First-principles data

formula & space group & case & functional & result & experiment \\
\hline
Ti2ZnGa & P4/mmm & +2.4% biaxial strain in the (001) plane & TM & density of states N(E) averaged over approximately E$_{F}$ ± 0.2 eV 0.852 states/eV per atom; mean Fermi velocity ⟨v$_{F}$⟩ 2.506 10⁵ m/s; E$_{strained}$ − E$_{unstrained}$ 4.238 meV atom⁻¹; direction-averaged in-plane stress σ$_{ip}$ (positive for tension) 2.309 GPa & - \\
ordered Zr$_{0.5}$Ti$_{0.5}$O$_{2}$ & P$\bar{4}$2$_{1}$m & -1% uniaxial strain along [001] & DFT-LDA & calculated bandgap energy 2.25 eV & unstrained Zr0.5Ti0.5O2 (alloy, Pbcn): band gap = 3.65 eV (diffuse reflectance at room temperature) \\
Al$_{4}$N$_{2}$PAs & R3m & +2.4% biaxial strain in the (11-20) plane & GGA-PBEsol & atomic volume 15.8 Å³ per atom & - \\
Mn$_{4}$Rh$_{4}$Ir$_{3}$RuSi$_{4}$ & P$\bar{4}$3m & - & MACE-MPA-0 (machine-learned potential) & v$_{L}$ (polycrystal) 5.337 km/s; shear sound speed (polycrystalline) 2.385 km/s; Debye temperature Θ$_{D}$ from the average sound velocity 337.5 K & - \\